Simulation summary

Compound  Symmetry  Case  Theory  Remark  Result  experiment
orthorhombic Cd2OSe  Cmc21, no. 36  -  DFT-LDA  -  electronic DOS in a window of about ±0.2 eV centered on the Fermi energy 0.070 states/eV per atom  -
tetragonal Ga3Ni2Mn(110) surface  P4/mmm, no. 123  7.7 Å thick film  HSE06 hybrid DFT  doubtful: it includes the strain energy of another functional's geometry  specific surface energy 1.12 J/m²  -
La4CoBi2  I4/mmm  (100) surface, 5.0 Å film  HISS  -  electron work function 2.85 eV  -
monoclinic ordered GaTe0.25Se0.5S0.25  Pm, no. 6  -  r2SCAN meta-GGA  doubtful: it includes the strain energy of another functional's geometry  ΔH_f -0.64 eV per atom  -
trigonal PtNiBa2O6  P3m1, no. 156  -  DFT (PBEsol)  doubtful  m_h* (harmonic average over directions) 2.358 m0  -
tetragonal PbTe2(100) surface  I4/mcm, no. 140  3.4 Å thick film  DFT (PBEsol)  -  electronic DOS in a window of about ±0.2 eV centered on the Fermi energy 0.866 states/eV per atom  -
GaAl4PSb4  Imm2  (100) surface, 8.5 Å film  r2SCAN meta-GGA  -  specific surface energy 0.63 J/m²  -
wolframite-type TaGaO4  -  -  r2SCAN meta-GGA  doubtful  m_h* (harmonic average over directions) 2.117 m0  -
orthorhombic SnHgAg2Se2Te2  Fmm2, no. 42  bismuth substitutional on mercury, sublattice concentration 1/4  HSE06 hybrid DFT  -  substitution energy 0.80 eV  -
tetragonal ordered Ta2W2.5Mo0.5(110) surface  P4/mmm, no. 123  9.0 Å thick film  r2SCAN meta-GGA  -  electronic DOS in a window of about ±0.2 eV centered on the Fermi energy 0.670 states/eV per atom  -
AlInO3  -  (100) slab, approximately 10 Å thick, indexed in the ordered unit cell, with S on the outermost O sites  DFT (PBEsol)  -  calculated smallest direct gap 1.719 eV  -
tetragonal Pt2Rh(001) surface  I41/amd, no. 141  11.6 Å thick film  TM  -  calculated VBM–CBM gap 0.00 eV  -
CdHg2Se2Te  Cmc21  (110) surface, 13.2 Å film  Stillinger-Weber (force field)  -  specific surface energy 0.57 J/m²  -
hexagonal AlMoNbC  P63mc, no. 186  neutral aluminum vacancy, 32-atom host supercell  r²SCAN+SOC  -  electronic DOS in a window of about ±0.4 eV centered on the Fermi energy 0.429 states/eV per atom  -
Sc3PTe  P21/m  (010) surface, 5.8 Å film  HSE06 hybrid DFT  -  electron work function 3.22 eV  -
orthorhombic CdSiN2  Pna21, no. 33  -  SevenNet-0 (machine-learned potential)  -  ΔH_f -0.58 eV per atom  -
SnI2O6F2  P21  sheet, 1 layer  HSE06+D3  -  calculated smallest direct gap 5.148 eV  bulk SnI2O6F2 (P21): band gap = 4.08 eV
monoclinic PtLi3NaO4  Cm, no. 8  -  r2SCAN meta-GGA  -  mean separation ⟨d⟩ between lithium and its 4 closest neighbors 2.009 Å; mean separation ⟨d⟩ between sodium and its 4 closest neighbors 2.200 Å  -
orthorhombic Nb5Si3  Fmmm, no. 69  magnesium substitutional on niobium (11-fold site), sublattice concentration 1/20  HSE06 hybrid DFT  -  electronic DOS in a window of about ±0.4 eV centered on the Fermi energy 0.282 states/eV per atom  -
tetragonal Ir5Y2P2  P4/mmm, no. 123  neutral phosphorus vacancy, 36-atom supercell, referenced to the pure elements  DFT-LDA  doubtful: it includes the strain energy of another functional's geometry  defect formation enthalpy ΔH_f 4.24 eV  -
monoclinic Ag2GeS3(001) surface  P21/c, no. 14  11.7 Å thick film  DFT-LDA  -  valence band maximum below the vacuum level 5.61 eV  -
wolframite-type MgWO4  P2/c  Sc substituting for W, 1 in 4  GW (G₀W₀@HSE06)  -  calculated width of the largest electronic gap close to E_F 2.320 eV; calculated HOMO-LUMO gap 2.102 eV  undoped MgWO4 (wolframite, P2/c): band gap = 4.06 eV (direct, optical absorption)
MgCu2In2S5  Cm  (010) surface, 3.9 Å film  r2SCAN meta-GGA  -  electron affinity χ 3.93 eV  -
CdBaOS  -  (11-20) slab, ~8 Å thick, indexed on the ordered crystal's axes  r2SCAN meta-GGA  -  electron affinity χ 2.17 eV  -
rhombohedral HgNa3F6  R3, no. 146  neutral copper interstitial, 30-atom host supercell  DFT-LDA  -  electronic DOS in a window of about ±0.4 eV centered on the Fermi energy 0.191 states/eV per atom; spin polarisation in the vicinity of the Fermi level -10.97 %; total spin moment per cell 2 μB; largest single-site spin moment (m_max) 0.987 μB  -
tetragonal LuYCl5F  I4mm, no. 107  -  HSE06@PBE  -  calculated VBM–CBM gap 5.52 eV  -
tetragonal AlAuTi  I4mm, no. 107  -  OFR2  doubtful: it includes the strain energy of another functional's geometry  ΔH_f -0.45 eV per atom  -
tetragonal CaCs2I2Cl2  I4/mmm, no. 139  -  r2SCAN meta-GGA  doubtful: the cell and its end members may not have kept one structure  ΔE_mix vs. I4/mmm Cs2CaI4 and I4/mmm Cs2CaCl4 76.97 meV/atom  -
NbSnS2Se2  P-1  -  HSE06+D3(BJ)  -  calculated VBM–CBM gap 0.00 eV  -
Hf6ZrNbN8  P3m1  C substituting for N (site 7 of 8), 4.17% C  DFT (PBEsol)  -  electronic DOS in a window of about ±0.4 eV centered on the Fermi energy 0.261 states/eV per atom  -
trigonal VW3S4Se4  P3m1, no. 156  neutral tungsten vacancy (next to 6 Se), 36-atom supercell, referenced to the pure elements  DFT-LDA  doubtful: it includes the strain energy of another functional's geometry  defect formation enthalpy ΔH_f 4.86 eV  -
tetragonal SnZr2(001) surface  I4/mmm, no. 139  14.3 Å thick film  WC  -  electron work function 2.95 eV  -